First-principles data

NiCuS4 (space group C2/c), atomically thin sheet, 1 monolayer by TM => work function 5.0 eV
W2Ru3Ir3 (space group Pm) by HSEsol => density of states within about 0.4 eV of the Fermi level 0.328 states/eV per atom
Au7Cu2 (space group P-31m), Pt substituting for Au (next to 6 Au and 6 Cu), 1 in 21 by DFT-PBEsol (remark: doubtful) => substitution energy -0.2 eV
Sc3PdAg3O8 (space group C2/m), neutral scandium vacancy (site 2 of 2), 30-atom supercell by DFT-HSE06 (remark: doubtful: the run may have ended in a false, metastable or unconverged electronic or spin state) => calculated widest gap near the Fermi level 0.327 eV, calculated gap between filled and empty levels 0.000 eV
ZnTe (zinc telluride), zirconium incorporated on the zinc sublattice, 1 out of 16 by DFT-PBEsol => substitution energy 1.4 eV
ordered In0.125Ga0.625Al0.25N (space group P3m1), neutral interstitial copper, vs. pure elements, 48 atoms/cell by r2SCAN+D4 (remark: doubtful) => formation energy 4.4 eV
ordered Cd0.6Zn0.4Se0.2Te0.8 (space group R3m), (11-20) facet, thickness t = 8.8 Å by DFT-HSE06 => calculated smallest direct gap 2.256 eV
IrRhAl2 (space group Fm-3m), (110) facet, thickness t = 6.3 Å by r2SCAN+SOC (remark: doubtful) => density of states within about 0.2 eV of the Fermi level 0.447 states/eV per atom
ordered Zr0.5Ti0.5CuSi2 (space group P4mm), neutral silicon vacancy (next to 4 Si, 2 Ti and 2 Zr), 32-atom supercell by DFT-r2SCAN => density of states within about 0.4 eV of the Fermi level 0.415 states/eV per atom
WAlO4 (space group Cmmm), (100) facet, thickness t = 9.5 Å by WC => work function 7.1 eV
full-Heusler TiRu2Ge by SOGGA => density of states within about 0.4 eV of the Fermi level 0.160 states/eV per atom
Sr2PdNiAs4 (space group Pm) by HSE03 => density of states within about 0.4 eV of the Fermi level 0.322 states/eV per atom
La2Ir5B4 (space group Fmmm), neutral iridium vacancy (site 1 of 3), 33-atom supercell by DFT-r2SCAN => mean outward shift of the defect site's first shell of neighbours -0.023 Å, largest shift of a host atom 0.049 Å
Ru5AuGa6 (space group Immm) by PET-OMAD-S (machine-learned potential) => lowest optical phonon at the zone centre (negative if imaginary) 89.11 cm⁻¹
Ni2MoGe3 (space group Pmc21) by DFT-PBEsol => lowest optical phonon at the zone centre (negative if imaginary) 97.00 cm⁻¹
KLiMnCl6 (space group P312), neutral chlorine self-interstitial, 27-atom supercell by DFT-PBEsol => calculated widest gap near the Fermi level 1.149 eV, calculated gap between filled and empty levels 0.000 eV
cubic indium(III) oxide, chromium incorporated on the indium sublattice (site 1 of 2), 1 out of 16 by DSH (remark: doubtful) => calculated widest gap near the Fermi level 3.744 eV [measured: undoped In2O3 (Ia-3): band gap = 2.6 eV]
wolframite-type magnesium molybdate by N12-SX => calculated widest gap near the Fermi level 4.125 eV, calculated gap between filled and empty levels 4.125 eV [measured: MgMoO4 (C2/m): band gap = 4.97 eV (single crystal, optical absorption edge)]
TiCoCuSn (space group F-43m), Bi substituting for Sn, 1 in 8 by DFT-r2SCAN (remark: doubtful: the moment doesn't fit the electron count, so bands are partly filled on this k-mesh) => net spin moment of the cell 1.228 μB, largest spin moment on one atom 0.827 μB
BaCuSbTe3 (space group P21/m) by DFT-HSE06 (remark: doubtful: it includes the strain energy of another functional's geometry) => formation energy -0.8 eV per atom
MoIr3 (space group P63/mmc), Au substituting for Ir, 1 in 18 by DFT-r2SCAN => substitution energy 1.8 eV
HgVO3 (space group P-1) by HSE06+D3(BJ) => mean electron effective mass 1.32 electron masses
CaMg8Y3 (space group P3m1), neutral Y vacancy (next to 3 Ca, 12 Mg and 1 Y), 36-atom cell by DFT-r2SCAN => mean outward shift of the defect site's first shell of neighbours 0.030 Å, largest shift of a host atom 0.127 Å
LuCu2Si2 (space group I4/mmm), (100) surface, 7.7 Å film by r2SCAN-L => work function 4.3 eV